When CsNbO3 in R3m, #160 is calculated with r²SCAN, the volume is 15.4 Å³ per atom. When CsNbO3 (P21/c) is measured, the volume is 18.67 Å³/atom (diffraction).
When W2Ru3Al3 in Amm2, #38 is calculated with r²SCAN (remark: doubtful), the phonon-limited resistivity at 300 K is 113.8 μΩ cm.
When BaCaBiBr in R-3m is calculated with TPSS (remark: doubtful: it includes the strain energy of another functional's geometry), the formation energy is -1.51 eV per atom.
We ran HSE06+BSE on Si2N2O in Cmc2_1, #36 (+1.12% shear deformation between [001] and [100]) and found that its refractive index at 589 nm with excitons is 1.921. In the lab, unstrained Si2N2O (sinoite, Cmc21) shows a refractive index of 1.855 (at 589 nm, greatest principal value).
We ran GGA-PBEsol on Ag2GeSiTe4 in Fmm2, #42 and found that its formation energy is 0.02 eV per atom.
We ran optB88-vdW on gahnite (ZnAl2O4) (-3% (110) biaxial strain, out-of-plane dimension fixed) and found that its energy relative to the unstrained cell is 26.12 meV/atom and its mean in-plane stress, positive in tension is -15.10 GPa.
When Na3IF2 in P-3m1, #164 is calculated with GGA-PBEsol, the lowest optical phonon at the zone centre (negative if imaginary) is 67.22 cm⁻¹.
When KGaSiS4 in I-4, #82 is calculated with vdW-DF2, the elastic constant C13 is 17.26 GPa, the elastic constant C33 is 33.31 GPa, the elastic constant C44 is 14.70 GPa, the Poisson's ratio (Hill average) is 0.259, the longitudinal speed of sound in a polycrystal is 4.382 km/s and the transverse speed of sound in a polycrystal is 2.500 km/s.
When CuSiS3 in C2/m, #12 is calculated with PBEsol+SOC, the calculated band gap is 0.00 eV.
When BaBi2Se4 in R-3m, #166 is calculated with r²SCAN+rVV10 (remark: without LO-TO splitting), the highest zone-center phonon is 175 cm⁻¹.
When Ba2LaNbO6 in I4/m, #87 is calculated with GGA-PBEsol (remark: without LO-TO splitting), the highest zone-center phonon is 758 cm⁻¹.
When Ag2GaAlO4 in P-3m1 is calculated with TASK (remark: doubtful), the hole mass (harmonic mean over directions) is 2.263 m_e.
When V5Mo in Cmmm, #65 is calculated with r²SCAN+rVV10, the density of states within about 0.2 eV of the Fermi level is 1.348 states/eV per atom.
When H4PbNCl3 in R3 (at 8 GPa) is calculated with mBJ, the calculated smallest direct gap is 3.270 eV.
When K3ScCl6 in R-3, #148 is calculated with HSE, the lowest optical phonon at the zone centre (negative if imaginary) is 54.02 cm⁻¹.
When Pd5Co in P4/mmm, #123 is calculated with PET-OMat-S (machine-learned potential) (remark: not the ground state), the formation energy is -0.01 eV per atom.